According to DFT (PBEsol), RbCd4P2Bi in R-3m has a mean atomic volume of 27.3 Å³ per atom. At the r2SCAN meta-GGA level, La3Au2 in P4/mbm shows a crystallographic density Dx of 9.200 g cm⁻³, an average nearest-neighbour interatomic distance of 3.194 Å, a unit-cell parameter a of 8.518 Å, a c lattice constant of 4.034 Å and a closest interatomic contact involving gold of 3.097 Å. When it is measured, a = 8.431, c = 4.062 Å (single crystal, 295 K, single-crystal X-ray diffraction). At the MACE-MPA-0 (machine-learned potential) level, ZrGeO4 in Cm shows a softest optical mode frequency at q = 0 (negative if unstable) of -64.27 cm^-1. According to HSE06 hybrid DFT, GdPtPO in P4/nmm (remark: doubtful: it includes the strain energy of another functional's geometry) has an E_form of -1.95 eV atom⁻¹. According to PET-OMat-S (machine-learned potential), Mg5Hg2Se7 in R3m has a bulk modulus K of 44 GPa. At the r2SCAN meta-GGA level, Sc2Hf3Fe in P63/mmc shows an E_form of 0.17 eV atom⁻¹. According to HSE06 hybrid DFT, MoMnGaC in P-3m1 has a density of states within about 0.2 eV of the Fermi energy of 0.255 states/eV per atom, a spin polarisation near the Fermi level of 10.56 % and a maximum site-projected spin moment of 3.333 μB. At the LAK level, 3C-AlN (external pressure of 12 GPa) shows a mean atomic volume of 10.0 Å³ per atom. Measurements on AlN (P63mc) at ambient pressure find a volume of 10.43 Å³/atom (diffraction). At the r2SCAN+D3(BJ) level, C7H6P2 in P2_1 shows an electron band mass of 2.29 m0. According to MACE-MPA-0 (machine-learned potential), MnRuNi2Al4 in P4/mmm (remark: without LO-TO splitting) has a highest optical phonon frequency at Γ of 323 cm^-1. At the HSE12 level, SbAsTe3 in P21/m shows a computed band gap of 0.62 eV. According to HSE12, Ca2In in P-62m (on the lattice of Sr2In) has a bulk modulus K of 12 GPa. According to r2SCAN meta-GGA, Hf3Cr2C2N3 in I4mm has an E_form of -1.18 eV atom⁻¹. According to r2SCAN meta-GGA, Pb2CdS3 in I4/mmm has an E_form of -0.69 eV atom⁻¹. At the SevenNet-l3i5 (machine-learned potential) level, MnV5Cr2 in I4/mmm shows a softest optical mode frequency at q = 0 (negative if unstable) of 147.3 cm^-1. At the HISS level, Ag3NbSe2Te2 in Fmm2 shows a computed minimum direct energy gap of 1.673 eV. According to mBJ, Si in P4_2/mnm has a lowest photon energy hν with α ≥ 10 μm⁻¹ of 2.673 eV, a reflectance at 589 nm of 30.73 %, a n(589 nm) of 3.488, a k (589 nm) of 0.003, a n(193 nm) of 1.326 and a k (193 nm) of 2.784. In the lab, Si (Fd-3m) shows a refractive index of 3.5 (typical value). According to EAM (force field), Co2NiPd3 in P3m1 has a shear modulus (VRH average) of 53.55 GPa, a VRH-averaged elastic modulus E of 145.4 GPa, an elastic modulus C11 of 262.4 GPa, an elastic modulus C12 of 154.4 GPa, an elastic modulus C13 of 113.9 GPa and an elastic modulus C33 of 251.2 GPa. At the MACE-MPA-0 (machine-learned potential) level, Mn2Ni3Au3 in Pmmm shows a mean atomic volume of 14.4 Å³ per atom. At the HSE06 hybrid DFT level, Tl2TeCl4I2 in I4/m shows a mean atomic volume of 35.3 Å³ per atom. At the r2SCAN+D3(BJ) level, Pd3TeSSe4 in P3m1 shows a density of states within about 0.2 eV of the Fermi energy of 0.414 states/eV per atom. At the r2SCAN+D3(BJ) level, HfO3 in Cmcm shows a distance from oxygen to the furthest atom in its first coordination sphere of 2.179 Å. According to SevenNet-0 (machine-learned potential), Ag2InGaS4 in P-3m1 has an E_form of -0.37 eV atom⁻¹. According to r2SCAN meta-GGA, Pd3NiCu2 in P4/mmm has a density of states within about 0.2 eV of the Fermi energy of 0.591 states/eV per atom, a spin polarisation near the Fermi level of -62.63 %, a shear modulus (VRH average) of 49.13 GPa, a VRH-averaged elastic modulus E of 135.0 GPa, an elastic modulus C11 of 199.8 GPa and an elastic modulus C12 of 163.7 GPa.